Calculated properties

WMoS3Se (P3m1, No. 156), neutral V_Se defect, vs. pure elements, 24 atoms/cell
functional: PBE+D3(BJ)
E_form: 2.75 eV

cubic molybdenum trioxide
functional: PET-OMAD-S (machine-learned potential)
highest zone-center phonon frequency of the computed cell: 966.2 cm⁻¹

HfMo (Cmmm, No. 65), (010) surface plane, 14.7 Å thick layer
functional: optB86b-vdW
D(E) averaged from about 0.2 eV below to about 0.2 eV above E_F: 1.072 states/eV per atom

corderoite (Hg3S2Cl2) (I213), As substituting for S, 1 in 8
functional: r2SCAN
calculated max. energy gap near E_F: 1.057 eV
calculated E_gap (HOMO-LUMO): 0.757 eV
measured: undoped Hg3S2Cl2 (I213): band gap 2.56 eV (indirect)

SiSn (R-3m, No. 166), Al_Sn defect, 25% Al doping
functional: WC
D(E) averaged from about 0.4 eV below to about 0.4 eV above E_F: 0.256 states/eV per atom

K2NaCl3 (P-3m1, No. 164), neutral V_Cl defect (next to 3 K and 3 Na), biaxial ε_∥ = -1.2% in (0001) ({111} in cubic indices), 24 atoms/cell, μ_i from the pure elements
functional: SevenNet-l3i5 (machine-learned potential)
E_form: 2.62 eV

RbKCl2 (P4/mmm), Sr substituting for Rb, 12.5% Sr
functional: PBE
unit-cell edge length a: 3.956 Å
unit cell dimension c: 15.76 Å
average bond length at the dopant site (8 nearest neighbors): 3.202 Å
per-atom volume change ΔV/V_0: 2.418 %

HfSSe (P2/m, No. 10), nanosheet, layer count 3
functional: PBE+D3(BJ)
energy of cleavage: 0.43 J m⁻²

TiNiSi2 (P4/mmm, No. 123), neutral V_Ni defect, 32-site supercell
functional: PBE
D(E) averaged from about 0.4 eV below to about 0.4 eV above E_F: 0.474 states/eV per atom

ZrSeTe (P-3m1), Cl substituting for Se, 1 in 8
functional: LDA
remark: doubtful: it includes the strain energy of another functional's geometry
substitution energy E_sub: -0.71 eV

CdNiTiTe4, neutral V_Cd defect in a sheet, vs. pure elements, 28 atoms/cell
functional: LDA
remark: doubtful: it includes the strain energy of another functional's geometry
E_form: 0.90 eV

HfTiC2 (P4/mmm, No. 123)
functional: MACE-MPA-0 (machine-learned potential)
wavenumber of the lowest-lying optical phonon at the Brillouin zone centre (negative if imaginary): 196.6 cm⁻¹

TaSiC2 (P6_3mc, No. 186), (10-10) surface plane, 8.3 Å thick layer
functional: PBE
work function: 4.03 eV

PdNiGeSi (P2_1, No. 4), (001) surface plane, 11.1 Å thick layer
functional: r2SCAN+rVV10
D(E) averaged from about 0.2 eV below to about 0.2 eV above E_F: 0.445 states/eV per atom

PbSnTe2 (R-3m), (11-20) surface, 6.9 Å film
functional: SevenNet-l3i5 (machine-learned potential)
surface energy: 0.40 J m⁻²

ZrTiS4 (P21/m), (010) surface, 7.5 Å film
functional: PBEsol
conduction band minimum below the vacuum level: 5.29 eV

hafnium silicate (HfSiO4) (P6_3mc, No. 186)
functional: PBEsol
ΔE_f: -3.12 eV per atom
measured: HfSiO4 (I41/amd): formation enthalpy -2050 kJ/mol, or -3.542 eV/atom (powder, 298 K, drop solution calorimetry)

Pd4Co2Si3 (Amm2, No. 38), (010) surface plane, 15.5 Å thick layer
functional: PBEsol
magnetic moment: 0.12 Bohr magnetons per atom

TaNbO5 (P2/m, No. 10), vanadium replacing tantalum, substituted fraction x = 1/4
functional: PBEsol
substitution energy E_sub: 2.53 eV

Al7P2As5 (R3m)
functional: r2SCAN
unit-cell edge length a: 3.973 Å
unit cell dimension c: 68.20 Å

Cd2HgSeTe2 (P3m1, No. 156), (11-20) surface plane, 9.0 Å thick layer
functional: HSE06
conduction band minimum below the vacuum level: 3.92 eV

beta-germanium nitride (P6_3/m, No. 176)
functional: r2SCAN
calculated bandgap energy: 2.67 eV

Pt3Te2Se4, sheet
functional: WC
conduction band minimum below the vacuum level: 4.22 eV

AsFeO3 (R3m, No. 160), Ti_As defect, substituted fraction x = 1/6
functional: PBE
remark: doubtful
total spin moment per cell: 0.235 Bohr magnetons
largest local spin magnetic moment μ_spin: 3.776 Bohr magnetons